Calculated properties

We ran r²SCAN on orthorhombic BaMnSbSe₄ (Pnnm, #58) and found that its average volume per atom is 33 Å^3/atom.

We ran r²SCAN on tetragonal Ba₂Nb₂O₅ (P4/mmm, #123) and found that its average volume per atom is 15 Å^3/atom.

When rhombohedral BaGe₂O₄ (R3̄, #148) is calculated with r²SCAN, the average volume per atom is 19 Å^3/atom.

When orthorhombic AlZrMoS₅ (Pca2₁, #29) is calculated with r2SCAN+rVV10, the average volume per atom is 21 Å^3/atom.

When monoclinic Au₂ScCrS₄ (C2/c, #15) is calculated with r²SCAN, the average volume per atom is 21 Å^3/atom.

We ran r2SCAN+rVV10 on L21 Rh₂MnGe and found that its average volume per atom is 14 Å^3/atom.

We ran r²SCAN on tetragonal TaAu₂ (I4/mmm, #139) and found that its average volume per atom is 18 Å^3/atom.

When trigonal Pt₂SeO₅ (P3m1, #156) is calculated with r2SCAN+rVV10, the average volume per atom is 14 Å^3/atom.

When monoclinic RuWO₄N (C2, #5) is calculated with r2SCAN+rVV10, the average volume per atom is 11 Å^3/atom.

When monoclinic Ag₃RhHfO₅ (Cc, #9) is calculated with r²SCAN, the average volume per atom is 14 Å^3/atom.

We ran r²SCAN on tetragonal HfVFeC (P4mm, #99) and found that its average volume per atom is 13 Å^3/atom.

We ran r2SCAN+rVV10 on monoclinic RhZn₃Sb₃ (P2₁/m, #11) and found that its average volume per atom is 20 Å^3/atom.

We ran r2SCAN+D4 on rhombohedral arsenic triselenide (As₂Se₃) (R3̄m, #166) and found that its average volume per atom is 23 Å^3/atom. As measured, As2Se3 (P21/c) has a volume of 25.62 Å³/atom (diffraction).

When orthorhombic Ta₄B₃ (Pmmn, #59) is calculated with r²SCAN, the average volume per atom is 12 Å^3/atom.

When BiTi2O6 (P-31m) is calculated with r2SCAN+rVV10, the average volume per atom is 12 Å^3/atom.

When monoclinic Zn₃HfS₅ (Pm, #6) is calculated with r2SCAN+rVV10, the average volume per atom is 20 Å^3/atom.